{"compound": "2H-SiC", "space_group": "P63mc", "method": "rSCAN", "remark": "doubtful: it includes the strain energy of another functional's geometry", "heat of formation [eV atom⁻¹]": -0.35, "observed": "SiC (phase not stated): formation enthalpy = -65.3 kJ/mol (298 K)"}
{"compound": "Fe3Ni5Zn2 intermetallic", "space_group": "P4/mmm", "method": "PET-OMat-S (machine-learned potential)", "heat of formation [eV atom⁻¹]": -0.12}
{"compound": "titanium tungsten oxide (TiWO5)", "space_group": "Pmm2", "method": "r²SCAN", "remark": "doubtful: it includes the strain energy of another functional's geometry", "heat of formation [eV atom⁻¹]": -2.63}
{"compound": "Al2 As1 Ga2 N3", "space_group": "Pm", "method": "PBEsol+D3", "remark": "doubtful: it includes the strain energy of another functional's geometry", "heat of formation [eV atom⁻¹]": -0.58}
{"compound": "KLaTi2O6", "space_group": "Pmm2", "method": "SevenNet-0 (machine-learned potential)", "heat of formation [eV atom⁻¹]": -3.09}
{"compound": "S1 Se7 Sn2 Zr2", "space_group": "P3m1", "method": "DFT-LDA", "remark": "doubtful: it includes the strain energy of another functional's geometry", "heat of formation [eV atom⁻¹]": -0.87}
{"compound": "HfTi2NiSi4", "space_group": "Pm", "method": "GGA-PBE", "remark": "doubtful: it includes the strain energy of another functional's geometry", "heat of formation [eV atom⁻¹]": -0.55}
{"compound": "hafnium zirconium titanium nitride (HfZrTiN3)", "space_group": "P-3m1", "system": "P-3m1 chemical order, 33% hetero-pairs", "method": "MACE-MPA-0 (machine-learned potential)", "heat of formation [eV atom⁻¹]": -1.76}
{"compound": "AgVOSe", "space_group": "Pmm2", "method": "r²SCAN", "remark": "doubtful: it includes the strain energy of another functional's geometry", "heat of formation [eV atom⁻¹]": -0.99}
{"compound": "PbSnPCl", "space_group": "R3m", "method": "revTPSS", "remark": "doubtful: it includes the strain energy of another functional's geometry", "heat of formation [eV atom⁻¹]": -0.39}
{"compound": "indium tantalum oxide (InTaO4)", "space_group": "Cmmm", "method": "r²SCAN", "remark": "doubtful: it includes the strain energy of another functional's geometry", "heat of formation [eV atom⁻¹]": -2.60}
{"compound": "Hf3ZrSe8", "space_group": "P-1", "method": "PBE+D3(BJ)", "heat of formation [eV atom⁻¹]": -1.34}
{"compound": "Ga2 Ge2 O5", "space_group": "P-3m1", "method": "SevenNet-0 (machine-learned potential)", "remark": "doubtful: it includes the strain energy of another functional's geometry", "heat of formation [eV atom⁻¹]": -1.15}
{"compound": "sodium chloride (NaCl)", "method": "PET-MAD-S 1.6 (machine-learned potential)", "heat of formation [eV atom⁻¹]": -2.11, "observed": "formation enthalpy = -411 kJ/mol (298 K, thermochemical table)"}
{"compound": "Ga5P2As2Sb", "space_group": "Imm2", "method": "PET-MAD-S 1.6 (machine-learned potential)", "heat of formation [eV atom⁻¹]": -0.40}
{"compound": "Cd3 S1 Se1 Te1", "space_group": "P3m1", "method": "TPSS", "heat of formation [eV atom⁻¹]": -0.51}
{"compound": "lead mercury chloride (Pb2HgCl6)", "space_group": "I4/mmm", "method": "SevenNet-0 (machine-learned potential)", "heat of formation [eV atom⁻¹]": -0.85}
{"compound": "As2 Ga2 In3 N3", "space_group": "Imm2", "method": "GGA-PBEsol", "remark": "doubtful: it includes the strain energy of another functional's geometry", "heat of formation [eV atom⁻¹]": -0.13}
{"compound": "baddeleyite-type TiO2", "space_group": "P21/c", "method": "GGA-PBEsol", "remark": "doubtful", "heat of formation [eV atom⁻¹]": -3.11, "observed": "TiO2 (phase not stated): formation enthalpy = -944.7 kJ/mol (298 K)"}
{"compound": "A15 Ti3Hg", "method": "r²SCAN", "heat of formation [eV atom⁻¹]": -0.14}
{"compound": "palladium vanadium silicide (PdVSi2)", "space_group": "Pmc21", "method": "GGA-PBEsol", "remark": "doubtful: it includes the strain energy of another functional's geometry", "heat of formation [eV atom⁻¹]": -0.42}
{"compound": "C1 N2 Nb4", "space_group": "I4/mmm", "method": "GGA-PBEsol", "remark": "doubtful", "heat of formation [eV atom⁻¹]": -1.02}
{"compound": "MnCoPtNi", "space_group": "Pmmm", "method": "DFT-LDA", "remark": "doubtful: it includes the strain energy of another functional's geometry", "heat of formation [eV atom⁻¹]": 0.00}
{"compound": "C1 Te2 Ti2", "space_group": "I4/mmm", "method": "r²SCAN", "remark": "doubtful: it includes the strain energy of another functional's geometry", "heat of formation [eV atom⁻¹]": -0.60}